Computed values

Al4CO4 [Cmc21]
functional: LDA
average volume per atom: 12 Å^3/atom
measured: volume 12.46 Å³/atom (diffraction)